Calculated properties

FePt3B4 (Pm, No. 6) by PBE → magnetic moment per atom 0.10 μ_B/atom
AlScGaN3 (P3m1, No. 156) by PBE → density 5.120 g/cm³, average nearest-neighbor distance ⟨dNN⟩ 2.125 Å, lattice parameter a 3.051 Å, unit-cell parameter c 7.392 Å, average Al-site bond length (6 nearest neighbors) 2.097 Å
GaAl4As5 (R3m), on the lattice of GaAl4P5 by PBEsol → static relative permittivity 11.2
B2 NiMn by LDA → mean density of states in a window of roughly ±0.2 eV centred on EF 0.930 states/eV per atom, average band velocity magnitude at EF 3.066 10⁵ m/s, spin polarisation near the Fermi level -46.34 %, largest local magnetic moment (spin contribution) 3.180 μB
InAl3P2As2 (R3m, No. 160), -2.25% biaxial strain in the (0001) plane, other dimensions held by GFN1-xTB (tight binding) → strain-induced change in total energy 12.00 meV/atom, average of the two in-plane principal stresses (tension taken as positive) -3.977 GPa
SnSb7 (R3m, No. 160), -0.5% uniaxial strain along [11-20] by SevenNet-0 (machine-learned potential) → strain-induced change in total energy 0.105 meV/atom, uniaxial normal stress (compression negative) -0.206 GPa
columbite-type tin dioxide, -2% biaxial strain in the (010) plane by rigid-ion Morse (force field) → atomic volume 11.6 Å³/atom; vs observed: unstrained SnO2 (P42/mnm): volume 11.91 Å³/atom (diffraction)
WSiC2 (P3m1, No. 156), -2.4% biaxial strain in the (10-10) plane by PBE → unit-cell parameter c 10.88 Å, density 8.611 g/cm³, average nearest-neighbor distance ⟨dNN⟩ 1.920 Å, shortest center-to-vertex distance in the W coordination polyhedron 1.980 Å, maximum first-shell W–neighbour separation r_max 2.088 Å, lattice strain perpendicular to the (10-10) planes 1.947 %
SiZr3O8 (Pmmm) by PBEsol → atomic volume 10.1 Å³/atom
AsGaAl2N4 (P-42m) by PBEsol → density 4.470 g/cm³, average nearest-neighbor distance ⟨dNN⟩ 1.943 Å, lattice parameter a 4.545 Å, unit-cell parameter c 4.580 Å, average As-site bond length (4 nearest neighbors) 2.111 Å
Al2O3 (R3m) by AM05 → atomic volume 9.2 Å³/atom; vs observed: Al2O3 (R-3c): volume 8.48 Å³/atom (diffraction)
TiC (Fm-3m), on the lattice of VC by LDA (remark: without LO-TO splitting) → highest Γ-point phonon frequency 678 cm⁻¹
A15 trichromium silicide by PBEsol → E_f -0.40 eV atom⁻¹; vs observed: formation enthalpy -30 kcal/mol (298 K)
Pb8S6SeTe (R-3m), -1% uniaxial strain along [0001] by WC → atomic volume 27.3 Å³/atom
simple cubic arsenic by RPBE+D3 → bulk modulus K 86 GPa; vs observed: As (R-3m): bulk modulus 63.1 GPa (298 K)
Sn6C5Ge (R3) by HSE06@PBE → calculated direct band gap 0.783 eV
Ta2Nb3C5 (P-6m2) by revTPSS → mean density of states in a window of roughly ±0.2 eV centred on EF 0.794 states/eV per atom
ScCu2AlO4 (C2/m, No. 12), +1% biaxial strain in the (001) plane by PBEsol → strain-induced change in total energy 2.056 meV/atom, average of the two in-plane principal stresses (tension taken as positive) 3.144 GPa
Cs2CdPbBr6 (Fm-3m, No. 225) by PET-MAD-S 1.6 (machine-learned potential) → polycrystalline P-wave velocity 2.837 km s⁻¹, transverse wave speed cT in a polycrystalline solid 1.487 km s⁻¹, elastic-constant Debye temperature TD 147.7 K
Cu3SbP2Cl2 (Fmm2, No. 42) by PBE → E_f -0.10 eV atom⁻¹
TaWMoP3 (P3m1, No. 156) by PET-OMAD-S (machine-learned potential) → lowest zone-centre optic mode frequency (negative when imaginary) 121.3 cm⁻¹
Mn5Sn3Ge4 (I4mm, No. 107) by PBE → lattice parameter a 8.044 Å, unit-cell parameter c 6.364 Å
TiTaNbN3 (Imm2, No. 44), +1.2% biaxial strain in the (010) plane by SevenNet-0 (machine-learned potential) → atomic volume 10.7 Å³/atom
CoPtPdNi (Pm, No. 6), -0.5% biaxial strain in the (001) plane by EAM (force field) → strain-induced change in total energy 0.299 meV/atom, average of the two in-plane principal stresses (tension taken as positive) -0.742 GPa
Ta2MoRu3Si3 (Amm2, No. 38) by PET-OMAD-S (machine-learned potential) → atomic volume 14.2 Å³/atom
zinc-blende InP (F-43m) by GW (G₀W₀@LDA) → calculated direct band gap 1.274 eV; vs observed: band gap 1.29 eV (zinc-blende)
Ti3MoSi3Ge (Pmm2), -2.4% biaxial strain in the (001) plane by LDA → mean density of states in a window of roughly ±0.2 eV centred on EF 0.625 states/eV per atom
MoVC2 (R-3m, No. 166) by PET-OMat-S (machine-learned potential) → E_f -0.20 eV atom⁻¹
Ge3Hf3N8 (P-6, No. 174) by HSE06@PBE → calculated direct band gap 2.754 eV
Ga2PAs (Pmn21, No. 31) by PBEsol → calculated direct band gap 0.835 eV; vs observed: GaP0.5As0.5 (alloy, F-43m): smallest direct gap 2.04 eV (polycrystal, 1e+17 carriers per cm³, 300 K, electroreflectance)
HfCd3 (I4/mmm) by MACE-MPA-0 (machine-learned potential) → E_f 0.06 eV atom⁻¹
chalcopyrite copper aluminum ditelluride, -2.4% uniaxial strain along [110] by HSE06 → calculated direct band gap 1.920 eV; vs observed: unstrained CuAlTe2 (chalcopyrite, I-42d): band gap 2.06 eV (300 K)